Computed values

cadmium mercury telluride (CdHg₃Te₄) (P4̄3m); DFT-PBEsol; cell parameter a 6.503 Å; mass per unit volume 7.396 g cm⁻³; average distance from each atom to its closest neighbor 2.810 Å
iron cobalt gallium carbide (Fe₃Co₃Ga₂C) (P4mm), at 4.5 gigapascals; DFT-PBE; ΔV/V_0 -2.341 %
TiTa₂CN₂ (Pm); DFT-r2SCAN; DOS within ~0.2 eV of E_F 0.339 states/eV per atom
NbTaAsP (Pc), under biaxial strain of -0.8% in the (010) plane; DFT-PBE; cell parameter a 4.777 Å; unit-cell parameter b 4.840 Å; cell length c 6.215 Å; mass per unit volume 9.509 g cm⁻³; average distance from each atom to its closest neighbor 2.549 Å; d_min(Ta–first shell) 2.545 Å
Rb-Fe-Bi compound RbFe₂Bi₂ (I4/mmm), spins antiparallel between neighbouring (100) planes; DFT-PBEsol; DOS within ~0.4 eV of E_F 0.896 states/eV per atom; highest spin magnetic moment among all atomic sites 2.309 Bohr magnetons; E − E_FM (reference started ferromagnetic) 244.2 meV per Fe atom
SnPbCs₂ICl₅ (Pmmm); DFT-HSE06; calculated band gap 1.95 eV
tin germanide (SnGe) (I4̄m2), under biaxial strain of -1% in the (110) plane; DFT-PBEsol; DOS within ~0.2 eV of E_F 0.452 states/eV per atom; average band velocity magnitude at E_F 12.35 10⁵ m/s
L12 PtNi3 (Pm-3m), at 2 GPa; TPSS; net magnetic moment μ 0.62 Bohr magnetons per atom [expt.: PtNi3 (Cu3Au type (L1_2), ordered, Pm-3m) at ambient pressure: saturation moment per atom 0.38 μB (annealed, ordered; extrapolated to 0 K)]
wurtzite cadmium(II) telluride (P6₃mc); DFT-r2SCAN; calculated band gap 1.20 eV [expt.: CdTe (P63mc): band gap 1.47 eV (film, UV-Vis absorption)]
K₂PNO₆ (Pm); DFT-r2SCAN (remark: doubtful: it includes the strain energy of another functional's geometry); formation energy -1.63 eV per atom
Co-Ni-Cu compound CoNi₂Cu (P2/m); DFT-PBE; DOS within ~0.2 eV of E_F 1.287 states/eV per atom; average band velocity magnitude at E_F 2.408 10⁵ m/s; spin polarization near the Fermi level -72.26 %; highest spin magnetic moment among all atomic sites 1.639 Bohr magnetons
lead germanide (PbGe₁₁) (P3m1); PET-MAD-S 1.6 (machine-learned potential) (remark: without LO-TO splitting); highest-frequency Γ mode without LO–TO splitting 280 cm⁻¹
strontium chromium oxide (SrCrO₂) (P4/mmm); PET-OMat-S (machine-learned potential); cell volume per atom 14.4 Å³ per atom
tin silicide (SnSi₃) (R3m), -3% strain applied along the [0001] axis; CHGNet 0.3.0 (machine-learned potential); cell volume per atom 23.8 Å³ per atom
SnWO5 (Cc), at 6 GPa; DFT-r2SCAN; cell volume per atom 11.5 Å³ per atom
parascandolaite (potassium trifluoromagnesate), under biaxial strain of +3.6% in the (001) plane; DFT-PBE; lowest zone-centre optic mode frequency (negative when imaginary) 120.3 cm⁻¹; mean high-frequency relative permittivity 2.029; static refractive index n(0) averaged over directions 1.425; double refraction (n_e − n_o) -0.006 [expt.: unstrained KMgF3 (Pm-3m): refractive index 1.404 (at 632.8 nm); unstrained KMgF3 (cubic perovskite, Pm-3m): electronic permittivity 2.04]